* C₁₇H₁₆N₂O₃ in P-1, triclinic: r²SCAN+rVV10 formation enthalpy -0.10 eV atom⁻¹
* KMo₃S₃ in P6₃/m, hexagonal: r²SCAN real relative permittivity (n² − k²) at 633 nm 13, imaginary part of the dielectric function at 633 nm 3.5
* AgP3S6 in P2/c: r²SCAN+rVV10 formation enthalpy -0.19 eV atom⁻¹
* Ni₄AgIn in F-43m, cubic: r²SCAN main component V_zz of the EFG tensor at Ni -1.36 ×10²¹ V/m², η of the EFG at Ni 0.00, unsigned quadrupole coupling constant (QCC) of Ni 5.33 MHz, Ni NQR frequency ν_NQR (highest line) 2.67 MHz, main component V_zz of the EFG tensor at Ag 0.00 ×10²¹ V/m², main component V_zz of the EFG tensor at In 0.00 ×10²¹ V/m²
* Y₂Mo₂O₇ in I4₁/a, tetragonal: r²SCAN+U Y 4d orbital occupancy per atom 1.1, band center ε_4d − E_VBM of occupied Y states -4.50 eV, Mo 4d orbital occupancy per atom 3.7, band center ε_4d − E_VBM of occupied Mo states -3.96 eV, O 2p orbital occupancy per atom 4.9, band center ε_2p − E_VBM of occupied O states -4.03 eV
* Rh₅Zn₄Ge in P4/mmm, tetragonal: r²SCAN formation enthalpy -0.48 eV atom⁻¹
* NdHg in Pm-3m: r²SCAN unscreened intraband plasma energy 4.65 eV, lowest volume plasmon energy E_p 12.02 eV, localized surface plasmon resonance quality factor −ε_1/ε_2 at 633 nm 0.16, solar absorptance α_s (opaque) 41 %, T_vis of a 10 nm film 28 %, average interband ε₂ between 800 and 2500 nm 29
* LaPdAu in Cmcm, orthorhombic: r²SCAN D(E_F) 0.43 per eV per atom
* BiScO₃ in R-3, rhombohedral: r²SCAN valence-band separation E_v1 − E_v2 0.17 eV
* MoCo₂Zn₂ in Cmmm, orthorhombic: r²SCAN unsigned quadrupole coupling constant (QCC) of Co 23.8 MHz, Co NQR frequency ν_NQR (highest line) 5.10 MHz, main component V_zz of the EFG tensor at Zn -1.70 ×10²¹ V/m², η of the EFG at Zn 0.05, unsigned quadrupole coupling constant (QCC) of Zn 5.02 MHz, Zn NQR frequency ν_NQR (highest line) 1.51 MHz
* Ra₂AcUO₆ in Fm-3m, cubic: r²SCAN+U electron effective mass for density of states calculations 0.43 m_0, N_C (300 K) 7e+18 cm^-3, energy distance to the next-lowest conduction band with the same spin orientation 0.18 eV, m_dh* 30 m_0, effective valence band density of states (300 K) 4.2e+21 cm^-3, splitting between the top valence band and the next same-spin band 1.14 eV
* Sn₅SbTe₄ in I4/mmm, tetragonal: r²SCAN+rVV10 ε_2 at 0.5 eV excluding the intraband (Drude) term 40, ε_2 at 0.75 eV excluding the intraband (Drude) term 43, ε_2 at 1 eV excluding the intraband (Drude) term 45, ε_2 at 1.25 eV excluding the intraband (Drude) term 67, ε_2 at 1.5 eV excluding the intraband (Drude) term 78, ε_2 at 2 eV excluding the intraband (Drude) term 33
* Sc₂ZnN in Cmcm, orthorhombic: r²SCAN shortest Sc–N bond length 2.20 Å, distance between nearest zinc atoms 2.60 Å
* C₂₀H₂₂MnN₁₂O₄ in P-1, triclinic: HSE06 calculated min. direct gap 3.71 eV
* C₁₆H₈Br₂F₄N₂ in P-1, triclinic: r²SCAN+rVV10 V/N 11.8 Å³ per atom [expt.: volume = 12.34 Å³/atom (100 K, diffraction)]
* Hf₃Co₈In in P3m1, trigonal: r²SCAN Hf 5d orbital occupancy per atom 3.2, occupied Hf 5d band centre relative to E_F -2.79 eV, Co 3d orbital occupancy per atom 7.8, occupied Co 3d band centre relative to E_F -2.62 eV, In 5s orbital occupancy per atom 1.2, occupied In 5s band centre relative to E_F -7.01 eV
* K₅Li₂NdF₁₀ in Pnma, orthorhombic: r²SCAN valence-band separation E_v1 − E_v2 0.00 eV
* BaAg₃Si in I4mm, tetragonal: r²SCAN optical absorption per unit volume of a small spherical particle in water between 400 and 700 nm 20 μm²/μm³, optical absorption per unit volume of a small spherical particle in water between 700 and 1350 nm 6.3 μm²/μm³
* Au3O2(CO3)2 in P21/c: HSE06 calculated bandgap energy 1.08 eV
* Zr₁₀VBi₅ in I422, tetragonal: r²SCAN C11 194 GPa, C12 82.7 GPa, C13 57.1 GPa, C33 169 GPa, C44 36.3 GPa, C66 71.0 GPa
* (H₃O)NO₃·2H₂O in P2₁2₁2₁, orthorhombic: r²SCAN+rVV10 electron effective mass m* 7.20 m_0
* Na₂Cd₃(P₂O₇)₂ in P-1, triclinic: r²SCAN Cd 4d orbital occupancy per atom 10, band center ε_4d − E_VBM of occupied Cd states -5.92 eV, P 3p orbital occupancy per atom 1.1, band center ε_3p − E_VBM of occupied P states -5.09 eV, O 2p orbital occupancy per atom 5.1, band center ε_2p − E_VBM of occupied O states -2.72 eV
* Ag₂VO₃F in P2₁/c, monoclinic: r²SCAN E_hull 0.0 meV per atom, crystal binding energy relative to isolated atoms 4.51 eV atom⁻¹, D_calc 6.09 g/cc
* CaTiOsO₆ in C2, monoclinic: r²SCAN magnetic moment per atom 0.00 μ_B/atom
* ordered Ta₁.₅Nb₀.₅Mn in P4/mmm, tetragonal: r²SCAN main component V_zz of the EFG tensor at Nb 3.75 ×10²¹ V/m², η of the EFG at Nb 0.00, unsigned quadrupole coupling constant (QCC) of Nb 29.0 MHz, Nb NQR frequency ν_NQR (highest line) 4.83 MHz, main component V_zz of the EFG tensor at Mn -1.99 ×10²¹ V/m², η of the EFG at Mn 0.00
* C₈H₁₃NO₂ in P2₁, monoclinic: r²SCAN+rVV10 shifted to the HSE06 gap RI at 589 nm (43° from the c axis) 1.53, refractive index at 589 nm for light polarized along b 1.62, 589 nm refractive index along an indicatrix axis inclined at 36° to a 1.67
* PbMn₅Cl₁₂ in C2/m, monoclinic: HSE06 maximum magnitude of the atomic-sphere moment μ(Mn) 4.53 μB
* ScZrRhIr in F-43m, cubic: r²SCAN Drude plasma energy ħΩ_p 5.41 eV, rms Fermi velocity ⟨v_F²⟩^(1/2) 5.64 ×10⁵ m/s, product of electrical resistivity ρ and carrier mean free path λ 9.91 ×10⁻¹⁶ Ω m²
* CsInUTe₃ in P2₁/m, monoclinic: r²SCAN+rVV10 calculated bandgap energy 0.00 eV
* ZnCrAsO₆ in P4₂nm, tetragonal: r²SCAN+U As 4p orbital occupancy per atom 1.1, band center ε_4p − E_VBM of occupied As states -6.38 eV, O 2p orbital occupancy per atom 4.9, band center ε_2p − E_VBM of occupied O states -3.52 eV
* YC₂ in C2/m, monoclinic: r²SCAN mean Bader charge on yttrium atoms 1.85 e, mean Bader charge on carbon atoms -0.92 e
* Pt₂B in Fddd, orthorhombic: r²SCAN C11 416 GPa, C12 246 GPa, C13 145 GPa, C22 287 GPa, C23 151 GPa, C33 455 GPa